Calculated properties

- WGeSi in I4mm, #107: vdW-DF2 (remark: doubtful: it includes the strain energy of another functional's geometry) heat of formation 0.43 eV per atom
- Zn₅MnO₆ in P3m1, #156: rigid-ion Morse (force field) (remark: without LO-TO splitting) maximum zone-center phonon frequency (no LO-TO splitting) 658 cm-1
- CaGe2 in P63mc: HSE theoretical band gap 0.00 eV
- B1 gallium nitride, at 10 GPa: GFN1-xTB (tight binding) atomic volume 10.2 Å³ per atom; vs expt.: GaN (P63mc) at ambient pressure: volume = 11.52 Å³/atom (diffraction)
- SnSi₇C₄Ge₄ in P3m1, #156, +0.8% isotropic strain within the (0001) plane: PET-OMat-S (machine-learned potential) strain-induced change in total energy 1.125 meV/atom, average in-plane normal stress (+ tensile, − compressive) 1.383 GPa
- Sn₂Li₂C₃ in R3m, #160, -0.8% isotropic strain within the (0001) plane: GGA-PBEsol theoretical band gap 0.00 eV
- Mo3WSi8 in Immm, +1% biaxial strain in the (010) plane: r²SCAN electronic density of states near the Fermi level (within about 0.4 eV) 0.092 states/eV per atom, strain-induced change in total energy 4.018 meV/atom, average in-plane normal stress (+ tensile, − compressive) 4.904 GPa
- Ge₃C in P3m1, #156: GFN1-xTB (tight binding) atomic volume 18.6 Å³ per atom
- HfTi3O8 in Cm, at 10 GPa: GFN1-xTB (tight binding) (remark: doubtful) theoretical band gap 1.84 eV
- KCsBrI in P4mm, #99, +2% biaxial (100) strain at constant perpendicular cell length: WC theoretical band gap 3.99 eV
- PtAg₃ in Pm-3m, #221: GGA-PBE average electron speed at the Fermi level 8.540 10⁵ m/s, direction-averaged Drude plasma frequency 6.771 eV, mean ρ0 × λ over crystal directions 10.66 10⁻¹⁶ Ω m²
- bismuth oxyfluoride in R-3m, #166, -2.4% isotropic strain within the (0001) plane: GGA-PBEsol strain-induced change in total energy 10.08 meV/atom, average in-plane normal stress (+ tensile, − compressive) -4.228 GPa
- magnesium plumbide in Fm-3m, #225, +1.5% biaxial (001) strain at constant perpendicular cell length: GGA-PBE lowest optical phonon frequency at Γ (imaginary shown as negative) 155.0 cm-1
- K2MoCl6 in Fm-3m: SCAN total magnetic moment per atom 0.22 μB/atom
- NaLaTi2O6 in I-42m: PBEsol+U (remark: doubtful) mh* (harmonic average over directions) 1.920 m_0
- VLaAs₂Cl₂ in Pm, #6: PBE+D3(BJ) average distance from the La site to its 6 nearest neighbors 2.911 Å
- CoNiC2 in P4/mmm: DFT-LDA electronic density of states near the Fermi level (within about 0.2 eV) 0.748 states/eV per atom, average electron speed at the Fermi level 3.806 10⁵ m/s, spin polarisation near the Fermi level -25.20 %, largest on-site spin moment 0.673 Bohr magnetons
- NbWMo6 in Pmmm, +3.6% uniaxial strain along [100]: GGA-PBE atomic volume 16.4 Å³ per atom
- AuHO in Aem2, #39, -2.4% biaxial (100) strain at constant perpendicular cell length: PBE+D3(BJ) strain-induced change in total energy 4.851 meV/atom, average in-plane normal stress (+ tensile, − compressive) -2.267 GPa
- Sc₂YLaO₆ in P-6m2, #187, under uniaxial strain of +2% in the [1-100] direction: PET-OMAD-S (machine-learned potential) atomic volume 14.3 Å³ per atom
- PtK₂C₂ in P-3m1, #164, +1.5% isotropic strain within the (11-20) plane: GGA-PBEsol lattice parameter along the a axis 5.125 Å, c 5.260 Å, density ρ 4.181 g/cc, mean NN distance 2.103 Å, min. Pt–1NN distance 1.989 Å, longest Pt–neighbour distance in the first coordination sphere 1.989 Å; vs expt.: unstrained PtK2C2 (P-3m1): a = 5.094, c = 5.227 Å (4 K, neutron powder diffraction)
- Mn3Co2Pt5 in P2/m, +2.25% shear strain between [001] and [010]: GGA-PBE electronic density of states near the Fermi level (within about 0.2 eV) 0.826 states/eV per atom, spin polarisation near the Fermi level -18.19 %, largest on-site spin moment 3.632 Bohr magnetons, strain-induced change in total energy 1.720 meV/atom, shear stress 1.719 GPa
- Ga₂RuLi in Fm-3m, #225: PBE+SOC electronic density of states near the Fermi level (within about 0.2 eV) 0.411 states/eV per atom, average electron speed at the Fermi level 7.060 10⁵ m/s
- cubic perovskite potassium tantalate: MACE-MPA-0 (machine-learned potential) heat of formation -2.82 eV per atom; vs expt.: formation enthalpy = -1408 kJ/mol, or -2.919 eV/atom (perovskite, powder, calorimetry)
- Ga₂Sc₂YN₅ in R3m, #160: MACE-MPA-0 (machine-learned potential) heat of formation -1.09 eV per atom
- AlGaIn₂Sb₄ in Pmm2, #25, under uniaxial strain of +1% in the [010] direction: DFT-LDA lattice parameter along the a axis 4.438 Å, unit cell dimension b 8.969 Å, c 6.232 Å, density ρ 5.445 g/cc, mean NN distance 2.688 Å, min. Sb–1NN distance 2.653 Å
- InPdLaO₄ in I4mm, #107: GGA-PBE atomic volume 13.8 Å³ per atom
- BiSbSTe₂, 2D sheet: LAK heat of formation -0.12 eV per atom
- Sn₅CdO₆ in P4mm, #99: PBE+D3(BJ) atomic volume 17.6 Å³ per atom
- Ti₂SiGeO₈ in Immm, #71, +1.5% biaxial (001) strain at constant perpendicular cell length: r²SCAN theoretical band gap 1.58 eV
- Ti₂ZrPb₃O₉ in Pm, #6, -0.8% isotropic strain within the (010) plane: PBE+U (remark: doubtful) mh* (harmonic average over directions) 0.577 m_0
- MnFePtNi in Pmmm: GGA-PBEsol total magnetic moment per atom 1.80 μB/atom